Formula; Space group; Theory; Result; experiment
NiCo3Si8; Pm-3m; DFT-r2SCAN; "unit cell dimension a 5.324 Å; calculated density 5.063 g/cc; average nearest-neighbor distance 2.301 Å; minimum distance from Co to its nearest neighbors 2.299 Å; d_max from Co to its first coordination shell 2.299 Å"; -
monoclinic magnesium tungstate; -; DFT-HSE06; "unit cell dimension a 4.691 Å; lattice parameter b 5.685 Å; unit-cell parameter c 4.918 Å; calculated density 6.892 g/cc; average nearest-neighbor distance 1.865 Å; β (conventional cell) 90.67 °"; a = 4.689, b = 5.675, c = 4.928 Å (wolframite, powder x-ray diffraction, on the paper's own axes), density 6.89 g/cm³